DFT results

r2SCAN predicts that monoclinic TaNb₂CN₂ (space group No. 12) (remark: doubtful: it includes the strain energy of another functional's geometry) has a formation energy from the elements of -1.00 eV/atom.
SevenNet-0 (machine-learned potential) predicts that B2 TiFe has a formation energy from the elements of -0.48 eV/atom. Experiment gives it a formation enthalpy of -45 kJ/mol (298 K, solution calorimetry in liquid Al).
PBE+U gives orthorhombic MgAu₂CrF₇ (space group No. 74) a formation energy from the elements of -2.33 eV/atom.
LAK gives tetragonal ordered SrHf₀.₅Zr₀.₅O₃ (space group No. 123) (remark: doubtful: it includes the strain energy of another functional's geometry) a formation energy from the elements of -3.68 eV/atom.
PBE gives VRuC (space group Pmma) a formation energy from the elements of -0.06 eV/atom.
PBE predicts that tetragonal SnGe₂S₃ (space group No. 123) (remark: doubtful: it includes the strain energy of another functional's geometry) has a formation energy from the elements of -0.26 eV/atom.
vdW-DF-C09 predicts that orthorhombic ordered AlP₀.₇₅As₀.₂₅ (space group No. 38) (remark: doubtful: it includes the strain energy of another functional's geometry) has a formation energy from the elements of -0.57 eV/atom.
PBE predicts that a freestanding sheet of BiCl₃ has a formation energy from the elements of -1.05 eV/atom.